[r²SCAN] B2 TaRu (space group Pm-3m): volume = 15.8 Å³/atom; vs observed: volume = 16.19 Å³/atom (diffraction)
[r²SCANh] Cu2SiTe2Se (space group Cmc2_1): volume = 24.1 Å³/atom
[rev-vdW-DF2] SnAsTe3 (space group R3m): volume = 29.7 Å³/atom
[r²SCAN+rVV10] Bi3Se2S2 (space group C2/m): volume = 29.3 Å³/atom
[PBEsol] MgCuAs (magnesium copper arsenide) (space group Pnma): volume = 16.1 Å³/atom; vs observed: volume = 16.40 Å³/atom (diffraction)
[r²SCAN+rVV10] ReCd11As24 (rhenium cadmium arsenide) (space group P2): volume = 24.4 Å³/atom
[r²SCAN] intermetallic Sc4Ni3Ga (space group R-3m): volume = 16.4 Å³/atom
[r²SCAN] VRh (space group Cmmm): volume = 13.4 Å³/atom; vs observed: VRh (P4/mmm): volume = 13.58 Å³/atom (diffraction)
[r²SCAN+rVV10] LiSc3Pt4 (space group Im-3m): volume = 16.5 Å³/atom
[r²SCAN+U] VW12Mo11O48 (vanadium tungsten molybdenum oxide) (space group Cmmm): volume = 11.7 Å³/atom
[r²SCAN+rVV10] Mg2HgCdS4 (space group P-4m2): volume = 23.8 Å³/atom
[r²SCAN] Ba7Zn8Hf(CO3)8F16 (space group P1): volume = 13.0 Å³/atom
[r²SCAN+rVV10] intermetallic Zr2RuGa3 (space group P6_3/mmc): volume = 16.5 Å³/atom
[r²SCAN+rVV10] intermetallic Li4Pd2Sn (space group R-3m): volume = 15.6 Å³/atom
[r²SCAN+rVV10] CdZr(AsO4)2 (space group C2/m): volume = 13.7 Å³/atom
[r²SCAN+rVV10] NiCrTe4 (space group C2/m): volume = 24.9 Å³/atom